Task: estimate the PET-OMat-S (machine-learned potential) result for VTiSi₂ [Pmm2, no. 25].
Answer: volume 14.1 Å³/atom

Task: estimate the PBE result for Ge-I.
Answer: volume 23.9 Å³/atom
Measurements on it find a volume of 22.63 Å³/atom (298 K, diffraction).

Q: What does PBEsol give for TiO₂ [Pnma, no. 62]?
A: The volume is 16.6 Å³/atom.
In experiments on TiO2 (P42/mnm), the volume is 10.39 Å³/atom (300 K, diffraction).

Q: What does PBE+D3(BJ) give for WNbSe₄ [Pm, no. 6]?
A: The volume is 20.2 Å³/atom.

Q: What does WC give for AlScN₂ [C2/m, no. 12]?
A: The volume is 9.9 Å³/atom.

Task: estimate the PBE result for SiGe₃ [Imm2, no. 44].
Answer: volume 23.0 Å³/atom

Q: What does PET-OMat-S+D3(BJ) (machine-learned potential) give for BiSb₃SeTe₅ [Cm, no. 8]?
A: The volume is 31.3 Å³/atom.

Task: estimate the SevenNet-l3i5 (machine-learned potential) result for Zr₄SrBa₃O₁₂ [Pm, no. 6].
Answer: volume 15.1 Å³/atom

Q: What does PBEsol give for Pb₄Pd [Ccce, no. 68]?
A: The volume is 26.9 Å³/atom.

Task: estimate the PBE result for galena (PbS) [Fm3̄m, no. 225].
Answer: volume 27.2 Å³/atom
When PbS (Fm-3m) is measured, the volume is 25.98 Å³/atom (200 K, diffraction).

Task: estimate the PET-OMat-S (machine-learned potential) result for BaHfS3 [P3m1].
Answer: volume 25.5 Å³/atom

Q: What does PET-OMAD-S (machine-learned potential) give for Ga₂InPSb₂ [Cm, no. 8]?
A: The volume is 27.2 Å³/atom.

Q: What does PET-OMAD-S (machine-learned potential) give for Sn₂In₂Au [Fmm2, no. 42]?
A: The volume is 23.8 Å³/atom.

Q: What does PBEsol give for Ni₄WHf [C2/m, no. 12]?
A: The volume is 12.9 Å³/atom.

Q: What does r2SCAN give for Sr3HfNb2O9 [Cmmm]?
A: The volume is 13.4 Å³/atom.

Q: What does PBE give for Ti₂HfN₃ [P2/m, no. 10]?
A: The volume is 10.4 Å³/atom.

Task: estimate the PBE result for Zn₈SnMgO₁₀ [P4̄, no. 81].
Answer: volume 13.1 Å³/atom

Q: What does PET-OMat-S (machine-learned potential) give for rhombohedral ScF₃ [R3̄c, no. 167]?
A: The volume is 16.8 Å³/atom.
Experimentally, ScF3 (Pm-3m) has a volume of 16.15 Å³/atom (300 K, diffraction).

Q: What does rev-vdW-DF2 give for Hg₂TeO₄ [P2/c, no. 13]?
A: The volume is 19.2 Å³/atom.

Q: What does MACE-MPA-0 (machine-learned potential) give for Zn₃MgO₄ [Amm2, no. 38]?
A: The volume is 12.9 Å³/atom.

Q: What does MACE-MPA-0 (machine-learned potential) give for AlSc₄N₅ [C2/m, no. 12]?
A: The volume is 10.9 Å³/atom.

Task: estimate the PBE result for AgCu₃Cl₄ [P4̄3m, no. 215].
Answer: volume 21.7 Å³/atom

Task: estimate the PET-MAD-S 1.6+D3(BJ) (machine-learned potential) result for AlBAsSb [R3m, no. 160].
Answer: volume 20.4 Å³/atom

Task: estimate the PET-OMat-S (machine-learned potential) result for Cd₃ZnTe₂Se₂ [Cmm2, no. 35].
Answer: volume 31.3 Å³/atom